{"formula": "Cd2STe", "sg": "No. 156", "case": "P3m1 configuration, 12% heteroatomic pairs", "xc": "HSE03", "computed band gap [eV]": 0.59}
{"formula": "GaAlB2N4", "sg": "No. 38", "case": "ε_[001] = +2%, uniaxial", "xc": "GW (G0W0 from PBEsol)", "computed band gap [eV]": 4.24}
{"formula": "tantalum tungsten molybdenum sulfide Ta2W2MoS10", "case": "freestanding sheet", "xc": "HSE06", "computed band gap [eV]": 0.00}
{"formula": "GeSi2O6", "sg": "No. 5", "case": "biaxially strained by +1% in the (001) plane", "xc": "mBJ", "computed band gap [eV]": 7.35}
{"formula": "aluminum nitride AlN", "sg": "No. 187", "xc": "LDA", "computed band gap [eV]": 1.94, "expt.": "AlN (P63mc): band gap 6.23 eV (300 K)"}
{"formula": "zirconium titanium nitride ZrTiN2", "sg": "No. 166", "case": "biaxially strained by +3% in the (0001) plane", "xc": "PBEsol", "computed band gap [eV]": 0.00}
{"formula": "HfNbO4", "sg": "P-4m2", "case": "-1.5% uniaxial strain along [100]", "xc": "WC", "computed band gap [eV]": 0.00}
{"formula": "manganese iron nickel phosphide MnFeNi2P2", "sg": "No. 31", "case": "ε_[100] = -1%, uniaxial", "xc": "LDA", "computed band gap [eV]": 0.00}
{"formula": "cadmium mercury telluride Cd2HgTe3", "sg": "No. 20", "xc": "HSE06@PBE", "computed band gap [eV]": 0.73}
{"formula": "Bi4S3Se3", "case": "freestanding sheet", "xc": "HSE06", "computed band gap [eV]": 1.45}
{"formula": "In3AlN4", "sg": "Cm", "case": "+0.75% biaxial strain in the (001) plane", "xc": "HSE06@PBE", "computed band gap [eV]": 1.32}
{"formula": "magnesium cadmium zinc telluride Mg2CdZn2Te5", "sg": "No. 44", "xc": "r²SCAN", "computed band gap [eV]": 1.93}
{"formula": "nickel silicide NiSi2", "sg": "No. 225", "case": "(111) in-plane biaxial strain of +3%, no out-of-plane cell relaxation", "xc": "vdW-DF-C09", "computed band gap [eV]": 0.00}
{"formula": "rhombohedral FeBiO3", "sg": "No. 161", "case": "biaxially strained by -3% in the (0001) plane", "xc": "PBE", "remark": "not the ground state", "computed band gap [eV]": 0.00}
{"formula": "spinel Si3N4", "xc": "WC", "computed band gap [eV]": 3.23, "expt.": "band gap 4.8 eV (cubic spinel, powder, soft X-ray absorption and emission spectroscopy)"}
{"formula": "mercury cadmium chloride HgCdCl4", "case": "freestanding sheet", "xc": "LDA+U", "computed band gap [eV]": 2.63}
{"formula": "SnGeTe2", "sg": "No. 8", "case": "(100) in-plane biaxial strain of -1.5%, no out-of-plane cell relaxation", "xc": "HSE06@PBE", "remark": "doubtful: the step to a band edge, which was taken from another method's bands, may not hold here", "computed band gap [eV]": 0.24}
{"formula": "aluminum indium nitride Al3InN4", "sg": "No. 8", "case": "ε_[010] = +1.5%, uniaxial", "xc": "LDA", "computed band gap [eV]": 2.31}
{"formula": "scandium indium gallium oxide Sc2InGaO6", "sg": "No. 146", "case": "ε_[0001] = -3%, uniaxial", "xc": "HSE06", "computed band gap [eV]": 4.92}
{"formula": "GeSiN2O", "sg": "Cc", "case": "-3% biaxial strain in the (001) plane", "xc": "PBE0@PBE", "computed band gap [eV]": 6.14}
{"formula": "Mo2Re2SSe7", "sg": "P3m1", "xc": "LDA", "computed band gap [eV]": 0.00}
{"formula": "Sb2Se2Te", "sg": "No. 166", "case": "biaxially strained by -2% in the (0001) plane", "xc": "PBE+D3(BJ)", "computed band gap [eV]": 0.17}
{"formula": "alpha-Ge3N4", "case": "biaxially strained by -1.6% in the (0001) plane", "xc": "PBEsol", "computed band gap [eV]": 2.50}
{"formula": "TcN", "sg": "Pm-3m", "xc": "AM05", "computed band gap [eV]": 0.00}
{"formula": "CuMnO2", "sg": "C2/m", "case": "-0.75% uniaxial strain along [010]", "xc": "PBEsol", "computed band gap [eV]": 0.00}
{"formula": "intermetallic LaAgLi", "sg": "No. 187", "xc": "PBE", "computed band gap [eV]": 0.00}
{"formula": "SnSiO4", "sg": "No. 216", "xc": "GW (G0W0 from PBE)", "computed band gap [eV]": 6.09}
{"formula": "V2PBr", "sg": "No. 38", "xc": "PBE", "computed band gap [eV]": 0.00}
{"formula": "InGaSe2", "case": "sheet, +1% biaxial strain in its plane", "xc": "HSE06", "computed band gap [eV]": 2.38}
{"formula": "lithium tantalum niobium oxide Li2TaNbO6", "sg": "No. 148", "xc": "HSE06@PBE", "computed band gap [eV]": 4.73}
{"formula": "ruthenium palladium nickel germanide RuPd2NiGe2", "sg": "No. 115", "case": "biaxially strained by +0.5% in the (001) plane", "xc": "AM05", "computed band gap [eV]": 0.00}
{"formula": "Pb2SSe", "sg": "No. 129", "case": "biaxially strained by -0.75% in the (001) plane", "xc": "HSE06", "computed band gap [eV]": 0.78, "expt.": "unstrained PbS0.5Se0.5 (alloy, Fm-3m): band gap 0.33 eV (300 K)"}